* chalcopyrite zinc tin phosphide (space group I-42d, no. 122): MS2 incompressibility 73 GPa [experiment: bulk modulus 69.4 GPa (chalcopyrite, 298 K)]
* bunsenite (nickel(II) oxide): PET-OMat, Reuss's bound at 300 K, on a structure that the potential relaxed and DFT didn't incompressibility 177 GPa [experiment: bulk modulus 199 GPa (halite, static compression)]
* YBCO (Ba2YCu3O7): revPBE, Reuss's bound, as under hydrostatic pressure incompressibility 86 GPa [experiment: bulk modulus 70.8 GPa (295 K, bulk YBCO with microcracks)]
* lithium fluoride (space group Fm-3m, no. 225): DFT-LDA incompressibility 87 GPa [experiment: bulk modulus 67.1 GPa (rocksalt, 293 K)]
* elpasolite cesium silver bismuth chloride: vdW-DF2 incompressibility 24 GPa
* Ta2AlC MAX phase (space group P63/mmc, no. 194): r2SCAN meta-GGA incompressibility 208 GPa [experiment: bulk modulus 251 GPa (by compression in a diamond-anvil cell)]
* potassium tetracyanocadmate (space group Fd-3m, no. 227): MS2 incompressibility 16 GPa
* dimorphite (As4S3) (space group Pnma): optB86b-vdW incompressibility 11 GPa [experiment: bulk modulus 17 GPa (dimorphite, isothermal, static compression)]
* α-WB (space group I41/amd): HSE06 hybrid DFT incompressibility 373 GPa [experiment: bulk modulus 381 GPa (powder, radial X-ray diffraction in a diamond anvil cell to 36 GPa)]
* tetragonal germania: MS2 incompressibility 240 GPa [experiment: bulk modulus 259 GPa (single crystal, ultrasonics)]
* La2Zr2O7 (space group Fd-3m): r2SCAN0 incompressibility 179 GPa [experiment: bulk modulus 168 GPa (powder, synchrotron XRD in a diamond anvil cell)]
* Y3Ga5O12 (space group Ia-3d): vdW-DF3-opt2 incompressibility 165 GPa [experiment: bulk modulus 175 GPa (garnet, single crystal, from measured elastic constants, Brillouin scattering)]
* eta-TiNi3 (space group P63/mmc): OFR2 incompressibility 217 GPa
* cattierite (cobalt disulfide): vdW-DF2 incompressibility 88 GPa [experiment: bulk modulus 94 GPa (X-ray diffraction in a diamond anvil cell)]
* rock-salt potassium chloride (space group Fm-3m, no. 225): PBEsol, Reuss's bound at 300 K, on the crystal relaxed again in that incompressibility 16 GPa [experiment: bulk modulus 18.4 GPa]
* rock-salt hafnium monocarbide: HSE06+D3 incompressibility 261 GPa [experiment: bulk modulus 242 GPa (room-temperature experiment of Brown et al. 1966)]
* ω-tungsten diboride: HSE06 hybrid DFT incompressibility 349 GPa [experiment: bulk modulus 349 GPa (powder, ultrasonic)]
* zinc chromite (space group Fd-3m, no. 227): SCAN incompressibility 207 GPa [experiment: bulk modulus 183.1 GPa (spinel)]
* hcp gadolinium metal (space group P63/mmc, no. 194): B3LYP incompressibility 38 GPa [experiment: bulk modulus 37 GPa (hcp, isothermal)]
* rutile FeF2 (space group P42/mnm): vdW-DF-cx incompressibility 103 GPa [experiment: bulk modulus 100 GPa (rutile, single crystal, 298 K, isothermal, high-pressure X-ray diffraction)]
* slaked lime (space group P-3m1, no. 164): BLYP incompressibility 21 GPa [experiment: bulk modulus 32.4 GPa (trigonal portlandite (brucite group), single crystal, Brillouin spectroscopy)]
* zinc-blende cuprous bromide: r2SCAN0 incompressibility 45 GPa [experiment: bulk modulus 36.6 GPa (powder, high-pressure neutron diffraction)]
* zinc-blende aluminium phosphide: PET-MAD, Reuss's bound at 300 K, on a structure that the potential relaxed and DFT didn't incompressibility 78 GPa [experiment: bulk modulus 95 GPa]
* beta-Ga2O3 (space group C2/m): DFT-LDA incompressibility 183 GPa [experiment: bulk modulus 185 GPa (β, single crystal)]